First-principles data

We ran r²SCAN on Al$_{3}$Mo$_{8}$N$_{16}$ in P6$_{3}$/mmc and found that its mean atomic volume is 9.5 A^3/atom.

When Li$_{3}$NbO$_{4}$ in Pnma is calculated with r²SCAN, the mean atomic volume is 11.6 A^3/atom. Experimentally, Li3NbO4 (C2/m) has a volume of 9.48 Å³/atom (300 K, diffraction).